First-principles data

Calculations on Al3 Th1 (P63/mmc) with MACE-MPA-0 (machine-learned potential) yield a GH of 42.37 GPa, an aggregate Young's modulus Y (VRH) of 111.1 GPa, an elastic modulus C11 of 135.5 GPa, an elastic modulus C12 of 75.74 GPa, an elastic modulus C13 of 75.41 GPa and an elastic modulus C33 of 163.9 GPa.
With PET-OMAD-S (machine-learned potential), we obtain for Al3 Ga4 P7 (R3m) a GH of 43.91 GPa, an aggregate Young's modulus Y (VRH) of 111.4 GPa, an elastic modulus C11 of 147.8 GPa, an elastic modulus C12 of 50.86 GPa, an elastic modulus C13 of 42.00 GPa and an elastic modulus C33 of 157.4 GPa.
Calculations on Ag1 F1 Se1 Sr1 (P4/nmm) with SevenNet-0 (machine-learned potential) yield a GH of 20.09 GPa, an aggregate Young's modulus Y (VRH) of 53.39 GPa, an elastic modulus C11 of 88.84 GPa, an elastic modulus C12 of 36.32 GPa, an elastic modulus C13 of 39.50 GPa and an elastic modulus C33 of 63.41 GPa.
With PET-OMat-S (machine-learned potential), we obtain for Pb5 S4 Te1 (C2/m) a GH of 24.99 GPa, an aggregate Young's modulus Y (VRH) of 63.36 GPa, a Voigt-Reuss-Hill Poisson ratio ν_VRH of 0.268, a polycrystalline longitudinal sound velocity of 3.245 km/s, a transverse elastic wave velocity in the polycrystal of 1.827 km/s and a Debye temperature from elastic wave velocities of 197.8 K.
With PET-OMAD-S (machine-learned potential), we obtain for B1 PbSe a GH of 21.63 GPa, an aggregate Young's modulus Y (VRH) of 56.38 GPa, an elastic modulus C11 of 123.7 GPa, an elastic modulus C12 of 9.79 GPa, an elastic modulus C44 of 9.78 GPa and a Voigt-Reuss-Hill Poisson ratio ν_VRH of 0.303. When PbSe (Fm-3m) is measured, the shear modulus is 26.2 GPa (isotropic average of measured elastic constants), the Young's modulus is 64.3 GPa (polycrystal, PECS sintered, resonant ultrasound spectroscopy), the C11 is 123.7 GPa (rock salt, 298 K), the C12 is 19.3 GPa (rock salt, 298 K), the C44 is 16.42 GPa (rock salt, 195.8 K) and the Poisson's ratio is 0.291 (isotropic average of measured elastic constants).
Calculations on antiperovskite Ca3PbO with PBE+D3(BJ) (remark: doubtful) yield a GH of 46.00 GPa, an aggregate Young's modulus Y (VRH) of 108.7 GPa, an elastic modulus C11 of 106.3 GPa, an elastic modulus C12 of 32.06 GPa, an elastic modulus C44 of 53.11 GPa and a Voigt-Reuss-Hill Poisson ratio ν_VRH of 0.181.
Calculations on MgSn3O4 (I4mm) with SevenNet-0+D3(BJ) (machine-learned potential) yield a GH of 12.31 GPa, an aggregate Young's modulus Y (VRH) of 31.84 GPa, an elastic modulus C11 of 135.0 GPa, an elastic modulus C12 of 3.56 GPa, an elastic modulus C13 of 1.07 GPa and an elastic modulus C33 of 22.71 GPa.
With PBEsol+D3, we obtain for H2 K1 Na1 (P4/mmm) a GH of 14.09 GPa, an aggregate Young's modulus Y (VRH) of 33.63 GPa, a ΔH_mix relative to NaH (Fm-3m) and KH (Fm-3m) of 54.00 meV/atom, a Voigt-Reuss-Hill Poisson ratio ν_VRH of 0.193, a polycrystalline longitudinal sound velocity of 4.998 km/s and a transverse elastic wave velocity in the polycrystal of 3.083 km/s.
Calculations on Hf3 O8 W1 (P1) with CHGNet 0.3.0 (machine-learned potential) yield a GH of 52.65 GPa, an aggregate Young's modulus Y (VRH) of 143.6 GPa, a Γ-point frequency of the computational cell's topmost phonon branch of 734.7 1/cm, a Voigt-Reuss-Hill Poisson ratio ν_VRH of 0.363, a polycrystalline longitudinal sound velocity of 4.984 km/s and a transverse elastic wave velocity in the polycrystal of 2.309 km/s.
With PET-MAD-S 1.6 (machine-learned potential), we obtain for Au2 Cu5 Pd1 (P4/mmm) a GH of 50.39 GPa, an aggregate Young's modulus Y (VRH) of 134.9 GPa, an elastic modulus C11 of 194.1 GPa, an elastic modulus C12 of 108.7 GPa, an elastic modulus C13 of 121.1 GPa and an elastic modulus C33 of 164.5 GPa.
Calculations on Ge2 O8 Si1 Sn1 (Immm) with rigid-ion Morse (force field) yield a GH of 140.1 GPa, an aggregate Young's modulus Y (VRH) of 355.9 GPa, a Γ-point frequency of the computational cell's topmost phonon branch of 1001 1/cm and a ΔH_mix relative to SnGeO4 (Cmmm) and SiGeO4 (Cmmm) of 37.56 meV/atom.
With SevenNet-0 (machine-learned potential), we obtain for Al3 O6 Ti1 (R3) a GH of 94.22 GPa, an aggregate Young's modulus Y (VRH) of 244.0 GPa, a Γ-point frequency of the computational cell's topmost phonon branch of 662.3 1/cm and a ΔH_mix relative to Al2O3 (R-3c) and Ti2O3 (R-3c) of 70.55 meV/atom.
Calculations on Bi1 O6 Pb2 S6 Sb3 (P1) with PBEsol yield a GH of 23.92 GPa, an aggregate Young's modulus Y (VRH) of 63.79 GPa, a Γ-point frequency of the computational cell's topmost phonon branch of 533.5 1/cm, a Voigt-Reuss-Hill Poisson ratio ν_VRH of 0.333, a polycrystalline longitudinal sound velocity of 3.939 km/s and a transverse elastic wave velocity in the polycrystal of 1.970 km/s.
With MACE-MPA-0 (machine-learned potential), we obtain for Al1 As2 Ga3 P1 Sb1 (Cm) a GH of 31.27 GPa, an aggregate Young's modulus Y (VRH) of 80.57 GPa, a Γ-point frequency of the computational cell's topmost phonon branch of 368.8 1/cm and a ΔH_mix relative to Ga4PAs2Sb (Cm) and Al4PAs2Sb (Cm) of -5.205 meV/atom.
Calculations on Cd4 Hg4 S1 Se4 Te3 (R3m) with PET-OMAD-S (machine-learned potential) yield a GH of 12.46 GPa, an aggregate Young's modulus Y (VRH) of 34.27 GPa, an elastic modulus C11 of 67.72 GPa, an elastic modulus C12 of 37.43 GPa, an elastic modulus C13 of 33.25 GPa and an elastic modulus C33 of 71.05 GPa.
Calculations on Mg2CoRhNi4C2 (I4/mmm) with PET-OMat-S (machine-learned potential) yield a GH of 75.28 GPa, an aggregate Young's modulus Y (VRH) of 198.2 GPa, a Γ-point frequency of the computational cell's topmost phonon branch of 748.2 1/cm and a ΔH_mix relative to MgCoNi2C (P4/mmm) and MgRhNi2C (P4/mmm) of 1.581 meV/atom.
Calculations on Al1 In1 P1 Sb1 (P3m1) with PET-OMat-S (machine-learned potential) yield a GH of 21.40 GPa, an aggregate Young's modulus Y (VRH) of 55.96 GPa, an elastic modulus C11 of 71.76 GPa, an elastic modulus C12 of 32.13 GPa, an elastic modulus C13 of 32.85 GPa and an elastic modulus C33 of 102.7 GPa.
With PET-OMat-S+D3(BJ) (machine-learned potential), we obtain for Sn2Si3C4Ge (P1) a GH of 101.0 GPa, an aggregate Young's modulus Y (VRH) of 246.1 GPa, a Γ-point frequency of the computational cell's topmost phonon branch of 759.5 1/cm and a ΔH_mix relative to Si5C4Ge (I-4) and Sn5C4Ge (I-4) of 37.73 meV/atom.
With PET-OMat-S (machine-learned potential), we obtain for Al2 As1 Ga3 Sb4 (Imm2) a GH of 29.52 GPa, an aggregate Young's modulus Y (VRH) of 73.48 GPa, a Voigt-Reuss-Hill Poisson ratio ν_VRH of 0.245 and a calculated Vickers hardness (empirical relation) of 4.457 GPa.
Calculations on Ba1 Cd1 Na2 Sb2 (Pmc21) with SevenNet-l3i5 (machine-learned potential) yield a GH of 7.20 GPa, an aggregate Young's modulus Y (VRH) of 19.57 GPa, a Γ-point frequency of the computational cell's topmost phonon branch of 163.6 1/cm, a Voigt-Reuss-Hill Poisson ratio ν_VRH of 0.359, a polycrystalline longitudinal sound velocity of 2.651 km/s and a transverse elastic wave velocity in the polycrystal of 1.242 km/s.
Calculations on Co3Pd (Imm2) with MEAM (force field) yield a GH of 117.0 GPa, an aggregate Young's modulus Y (VRH) of 307.3 GPa, a Voigt-Reuss-Hill Poisson ratio ν_VRH of 0.314, a polycrystalline longitudinal sound velocity of 6.734 km/s, a transverse elastic wave velocity in the polycrystal of 3.510 km/s and a Debye temperature from elastic wave velocities of 505.4 K.
With MACE-MPA-0 (machine-learned potential), we obtain for Fe1 Mn1 Ni1 (P3m1) a GH of 74.08 GPa, an aggregate Young's modulus Y (VRH) of 186.5 GPa, an elastic modulus C11 of 245.1 GPa, an elastic modulus C12 of 84.85 GPa, an elastic modulus C13 of 49.30 GPa and an elastic modulus C33 of 302.7 GPa. Experiment gives Fe1 Mn1 Ni1 (alloy, Fm-3m) a shear modulus of 76.1 GPa (293 K).
Calculations on In1 Mg3 Pt4 Zn4 (Pmm2) with PET-MAD-S 1.6 (machine-learned potential) yield a GH of 54.26 GPa, an aggregate Young's modulus Y (VRH) of 140.8 GPa, a Γ-point frequency of the computational cell's topmost phonon branch of 305.1 1/cm and a ΔH_mix relative to MgPtZn (Imma) and InPtZn (Imma) of -16.41 meV/atom.
With MACE-MPA-0 (machine-learned potential), we obtain for Mn1 P4 Rh1 (P2/m) a GH of 109.1 GPa, an aggregate Young's modulus Y (VRH) of 270.5 GPa, a Voigt-Reuss-Hill Poisson ratio ν_VRH of 0.240, a polycrystalline longitudinal sound velocity of 7.554 km/s, a transverse elastic wave velocity in the polycrystal of 4.420 km/s and a Debye temperature from elastic wave velocities of 605.9 K.
With PET-OMat-S (machine-learned potential), we obtain for Mo1 Nb1 O6 V2 (R3) (remark: doubtful: it relaxed to a cell whose proportions differ from the given one's by over 8%) a GH of 73.21 GPa, an aggregate Young's modulus Y (VRH) of 190.0 GPa, an elastic modulus C11 of 236.0 GPa, an elastic modulus C12 of 101.0 GPa, an elastic modulus C13 of 127.8 GPa and an elastic modulus C33 of 223.8 GPa.
With PET-OMAD-S (machine-learned potential), we obtain for Ag3 Cu1 Li4 S4 (I-42m) a GH of 21.22 GPa, an aggregate Young's modulus Y (VRH) of 57.20 GPa, a Γ-point frequency of the computational cell's topmost phonon branch of 388.0 1/cm and a ΔH_mix relative to LiCuS (P42/mmc) and LiAgS (P42/mmc) of 0.930 meV/atom.
With PET-OMat-S (machine-learned potential), we obtain for HfZrTiCN2 (Amm2) a GH of 152.8 GPa, an aggregate Young's modulus Y (VRH) of 377.5 GPa, a Γ-point frequency of the computational cell's topmost phonon branch of 650.7 1/cm and a ΔH_mix relative to HfZr2CN2 (I4mm) and HfTi2CN2 (I4mm) of 31.25 meV/atom.
Calculations on Ge2 N4 Sn1 (I-42d) with MACE-MPA-0 (machine-learned potential) yield a GH of 65.89 GPa, an aggregate Young's modulus Y (VRH) of 174.3 GPa, a Γ-point frequency of the computational cell's topmost phonon branch of 728.3 1/cm, a ΔH_mix relative to Sn3N4 (I-43d) and Ge3N4 (I-43d) of -13.50 meV/atom, a Voigt-Reuss-Hill Poisson ratio ν_VRH of 0.323 and a calculated Vickers hardness (empirical relation) of 9.950 GPa.
With PET-OMAD-S (machine-learned potential), we obtain for Ge2 Si4 W3 (Fmm2) a GH of 158.4 GPa and an aggregate Young's modulus Y (VRH) of 378.0 GPa.
Calculations on C1 Si6 Sn1 (Pm) with LDA yield a GH of 68.39 GPa, an aggregate Young's modulus Y (VRH) of 168.1 GPa, a Γ-point frequency of the computational cell's topmost phonon branch of 748.9 1/cm, a Voigt-Reuss-Hill Poisson ratio ν_VRH of 0.229, a calculated Vickers hardness (empirical relation) of 10.33 GPa and a polycrystalline longitudinal sound velocity of 7.563 km/s.
With PET-OMat-S+D3(BJ) (machine-learned potential), we obtain for Cd2 Hg1 Se1 Te2 (P3m1) a GH of 11.75 GPa, an aggregate Young's modulus Y (VRH) of 32.19 GPa, an elastic modulus C11 of 61.48 GPa, an elastic modulus C12 of 33.02 GPa, an elastic modulus C13 of 28.76 GPa and an elastic modulus C33 of 67.45 GPa.
With MACE-MPA-0 (machine-learned potential), we obtain for Co2 Fe1 Ni1 Pd4 (Pm) a GH of 71.73 GPa, an aggregate Young's modulus Y (VRH) of 189.5 GPa, a Γ-point frequency of the computational cell's topmost phonon branch of 243.0 1/cm and a ΔH_mix relative to FeCo2Ni5 (Pm) and FeCo2Pd5 (Pm) of 35.89 meV/atom.